Computed values

ZrGdSb [I4/mmm] was studied in DFT (PBEsol), where its lattice constant a equals 4.236 angstrom, its lattice parameter c equals 16.63 angstrom, its mass density equals 8.238 g/cm^3, its average nearest-neighbor distance ⟨d_NN⟩ equals 3.041 angstrom, its d_min(Sb–first shell) equals 3.029 angstrom and its longest Sb–X distance (X = first-shell neighbor) equals 3.194 angstrom. When it is measured, a = 4.261 Å (powder X-ray diffraction).

Mg5HgS4Se2 [P3m1] was studied in r2SCAN meta-GGA, where its volume equals 24.3 Å³/atom.

Within DFT-LDA, PtRh7 [Fmm2] is found to have a density of electronic states g(E) within roughly 0.2 eV on either side of the Fermi level of 1.676 states/eV per atom.

Within r2SCAN meta-GGA, TiFe2Ag2Se6 [P-31m] is found to have a net magnetization of 0.51 μ_B/atom.

Within MS1, V2Ta5 [I4/mmm] is found to have a density of electronic states g(E) within roughly 0.2 eV on either side of the Fermi level of 1.416 states/eV per atom.

ordered Si0.75Ge0.25C [Amm2] (at 3 GPa) was studied in HSE06 hybrid DFT, where its lattice constant a equals 3.095 angstrom, its cell parameter along the b axis equals 7.461 angstrom, its lattice parameter c equals 7.595 angstrom, its mass density equals 3.881 g/cm^3, its average nearest-neighbor distance ⟨d_NN⟩ equals 1.867 angstrom and its d_min(C–first shell) equals 1.856 angstrom.

Within N12-SX, LiNa2VSe4 [I-42m] is found to have a calculated band gap of 1.79 eV.

Mo5W4Al [P4/mmm] was studied in DFT (PBEsol), where its density of electronic states g(E) within roughly 0.2 eV on either side of the Fermi level equals 0.685 states/eV per atom.

Within r²SCAN+rVV10, PbO [P63mc] is found to have a lattice constant a of 3.994 angstrom, a lattice parameter c of 12.15 angstrom, a mass density of 8.832 g/cm^3 and an average nearest-neighbor distance ⟨d_NN⟩ of 2.251 angstrom. In the lab, PbO (phase not stated) shows a density of 9.35 g/cm³.

Within r²SCAN+rVV10, PtN2 [Pa-3] is found to have a m_e* of 0.58 m_0.

Within HSE06 hybrid DFT, MgAsP [C222] (+0.75% shear strain between [001] and [010]) is found to have a calculated band gap of 1.76 eV.

Within HLE17, AlCdSbSe [R3m] is found to have a m_e* of 0.13 m_0.